Simulation summary

LDA gives tetragonal AgInSe<sub>2</sub> (space group I4/mcm) a V/N of 21.5 Å³ per atom. Measurements on AgInSe2 (I-42d) find a volume of 27.00 Å³/atom (diffraction).
r2SCAN+SOC gives rhombohedral Ru<sub>2</sub>IrNiSi<sub>8</sub> (space group R3m) (at 20 GPa) a near-Fermi-level density of states (DOS, window half-width ≈ 0.4 eV) of 0.303 states/eV per atom.
PET-MAD-S 1.6 (machine-learned potential) gives tetragonal Hg<sub>5</sub>S<sub>4</sub>Se (space group I-4m2) a G<sub>VRH</sub> of 12.35 GPa, a Young's modulus E in the Hill approximation of 34.36 GPa, a c<sub>11</sub> of 74.47 GPa, a c<sub>12</sub> of 34.43 GPa, a c<sub>13</sub> of 48.19 GPa and a c<sub>33</sub> of 60.61 GPa.
LDA predicts that rhombohedral Ga<sub>4</sub>P<sub>3</sub> (space group R-3m) has a computed E<sub>gap</sub> of 0.00 eV.
PBE0@PBE gives rhombohedral LaYAl<sub>2</sub>O<sub>6</sub> (space group R32) a computed E<sub>gap</sub> of 7.40 eV.
LDA+U predicts that orthorhombic Mn<sub>2</sub>ZrWO<sub>8</sub> (space group Amm2) has a largest local spin magnetic moment μ<sub>spin</sub> of 3.822 Bohr magnetons.
PBE+D3(BJ) gives monoclinic InGa<sub>3</sub>As<sub>4</sub> (space group Cm) (-0.8% biaxial strain in the (100) plane) a strain energy of 1.374 meV/atom and a mean in-plane normal stress in the tension-positive convention of -1.147 GPa.
GGA-PBEsol predicts that hexagonal Ta<sub>5</sub>Si<sub>3</sub> (space group P6<sub>3</sub>/mcm) (on the lattice of V5Si3) has a mean NN distance of 2.437 Å and an average Ta-site bond length (first coordination sphere) of 2.721 Å.
GGA-PBEsol gives MgZn2O3 (space group Cc) a directionally averaged hole effective mass (harmonic mean) of 0.726 m_e.
GGA-PBE gives orthorhombic Cu<sub>3</sub>TaAs<sub>2</sub>I<sub>2</sub> (space group Cmm2) (-0.75% biaxial strain in the (010) plane) a directionally averaged hole effective mass (harmonic mean) of 0.421 m_e.
PET-MAD-S 1.6 (machine-learned potential) predicts that Ta2Nb2AsP3 (space group Cm) (+1.2% biaxial strain in the (010) plane) has a strain energy of 4.358 meV/atom and a mean in-plane normal stress in the tension-positive convention of 3.499 GPa.
r2SCAN+D3(BJ) gives ScHO2 (space group P21/m) a structural energy difference relative to the R-3m form of -37.34 meV/atom.